Simulation summary

Crystal, Symmetry, System, experiment, Theory, Remark, Result
H2 In1 S2 Tl1, P-1, -, -, B3LYP, doubtful: it includes the strain energy of another functional's geometry, alloy formation enthalpy from the P-1 parent compounds InHS and TlHS -30.38 meV/atom
zinc-blende BeS, F-43m, +1% uniaxial strain along [110], -, r2SCAN+D3(BJ), -, computed min. direct gap 6.130 eV
Ag1 Cu4 Ta1, F-43m, -, -, LDA, doubtful: it includes the strain energy of another functional's geometry, formation energy from the elements 0.08 eV/atom
L11 PtCu, -, at 9 GPa, -, r2SCAN, -, volume strain ε_V -3.683 %
Al4 Pt2 Ru1, R-3m, "uniaxially strained by +2% along [0001], zero transverse strain", -, r2SCAN+SOC, -, DOS within ~0.2 eV of E_F 0.255 states/eV per atom
As1 In1 Ru1, P-62m, -, -, optB88-vdW, -, DOS within ~0.2 eV of E_F 0.778 states/eV per atom
Li1 Ni1 Si1 Y1, F-43m, -, -, PBEsol, -, compression modulus 105 GPa
Al1 Ga1 N1 P1, P3m1, -, -, SevenNet-l3i5 (machine-learned potential), -, compression modulus 101 GPa
Ga4SnSb2Te, I-42m, at 8 GPa, -, HSE06, -, computed band gap E_g 1.21 eV
V3W2, R-3m, -, -, r2SCAN, -, atomic volume 14.3 A^3/atom
Pb1 Te1, P6_3/mmc, -, "Pb1 Te1 (Fm-3m): highest zone-centre phonon = 31.7 cm⁻¹ (a transverse optical mode, at 300 K)", LDA, without LO-TO splitting, ω_max(Γ) 111 cm⁻¹
Bi1 Ru1 Ta1, F-43m, -, -, r2SCAN, -, density 13.22 g/cc; ⟨d_NN⟩ 2.716 Å; unit-cell edge length a 6.272 Å; average distance from the Bi site to its 4 nearest neighbors 2.716 Å
Pt4 Ru2 Sc3 Zr3, I4/mmm, -, -, AM05, -, atomic volume 17.3 A^3/atom
In1 N2 Sc1, Pmmn, -, -, revPBE0+SOC, -, computed min. direct gap 3.894 eV
MoRu2Ni, P-6m2, at 1.5 GPa, -, vdW-DF-cx, -, DOS within ~0.2 eV of E_F 1.325 states/eV per atom; mean carrier speed at the Fermi energy 3.081 10⁵ m/s
Br1 Cl2 In1, C2/m, -, -, MS0, doubtful: it includes the strain energy of another functional's geometry, formation energy from the elements -1.12 eV/atom
CsScSe2, P-3m1, -, -, G0W0+BSE, -, real part of the complex refractive index at 589 nm with excitonic effects 2.519
Ba1 Na2 Sb2 Sr1, P-4m2, -, -, SevenNet-l3i5 (machine-learned potential), -, atomic volume 39.5 A^3/atom
Al1 Ca1 In1 S4, Cmcm, -, -, mTASK, doubtful, hole effective mass (harmonic mean over directions) 1.538 m₀
Al1 In2 N4 Y1, I-4, -, -, r2SCAN, -, "stiffness matrix element C33 189.8 GPa; stiffness matrix element C44 74.17 GPa; ν_VRH 0.339; speed of sound (longitudinal, polycrystalline) 6.190 km s⁻¹; transverse wave speed c_T in a polycrystalline solid 3.057 km s⁻¹; Θ_D (elastic) 417.0 K"
Br1 La1 Li1 N1, R3m, -, -, HSE06, -, effective mass of electrons 0.39 m₀
Ag2 Be1 Se4 Ti1, I-4, at 3 GPa, -, PBEsol, -, minimum optical phonon frequency ω_min at the Γ point (imaginary modes negative) 11.71 cm⁻¹; ε_∞ (isotropic average) 10.74; direction-averaged n(0) 3.278
Ag2 Ba1 Rh1, R-3m, -, -, HSE06, -, DOS within ~0.2 eV of E_F 0.385 states/eV per atom; mean carrier speed at the Fermi energy 6.627 10⁵ m/s
Al1 As2 In4 P3, Imm2, -, -, PBEsol, -, formation energy from the elements -0.25 eV/atom
Al1 Ge1 Pt2 Sr1, I-4m2, -, -, MACE-MPA-0 (machine-learned potential), -, "stiffness matrix element C44 37.81 GPa; ν_VRH 0.354; speed of sound (longitudinal, polycrystalline) 3.612 km s⁻¹; transverse wave speed c_T in a polycrystalline solid 1.717 km s⁻¹; Θ_D (elastic) 210.7 K"
O4 Pb1 Sr3, Amm2, under biaxial strain of +4.5% in the (100) plane, -, PBEsol, -, atomic volume 18.1 A^3/atom
L21 TiCu2Al, -, under biaxial strain of -1% in the (110) plane, -, r2SCAN, -, DOS within ~0.2 eV of E_F 0.393 states/eV per atom; mean carrier speed at the Fermi energy 5.372 10⁵ m/s; E(ε) − E(0) 2.556 meV/atom; direction-averaged in-plane stress σ_ip (positive for tension) -3.164 GPa
Nb1 Ta3, Immm, at 8 GPa, -, PBEsol, -, DOS within ~0.2 eV of E_F 1.272 states/eV per atom; mean carrier speed at the Fermi energy 4.843 10⁵ m/s
RuGa2, Fddd, +1% biaxial strain in the (100) plane, -, HSE06, -, computed min. direct gap 1.471 eV; E(ε) − E(0) 3.302 meV/atom; direction-averaged in-plane stress σ_ip (positive for tension) 3.728 GPa
In1 Ta2, I4/mmm, -, -, r2SCAN, -, atomic volume 19.1 A^3/atom
Al1 Fe1 Ni1 Ta1, I-4m2, -, -, HISS, -, computed band gap E_g 0.00 eV
In1 N1 Ti1 Y2, P4/mmm, -, -, r2SCAN, -, atomic volume 20.1 A^3/atom